Simulation summary

Formula	Space group	System	Theory	Result	measured
In2Ga5AlAs8	P3m1	-	r²SCAN	mh* (harmonic average over directions) 0.158 m_e	-
ordered Hf0.5Zr0.5GeO4	#8	-	optB88-vdW	volume per atom 12.5 Å³/atom	-
Ti2Co	#139	-	HSE	volume per atom 14.8 Å³/atom	Ti2Co (Fd-3m): volume 12.70 Å³/atom (diffraction)
LaAlSe2	Pmn21	-	HSE	cell parameter a 4.153 Å; length of lattice vector b 7.836 Å; length of lattice vector c 5.955 Å; ρ 5.550 g/cm^3; mean NN distance 2.693 Å; average distance between each Se atom and its closest neighbour 2.607 Å	-
Si4C3Ge	#215	-	LAK	density of states within about 0.2 eV of the Fermi energy 0.092 states/eV per atom	-
Zr2CB	#51	-	GGA-PBEsol	enthalpy of formation -0.61 eV atom⁻¹	-
TiAg2	#63	lattice fixed to that of TiCu2	HSE	calculated E_gap 0.00 eV	-
Na2InGaTe4	I-42m	-	PET-OMat-S (machine-learned potential)	volume per atom 37.5 Å³/atom	-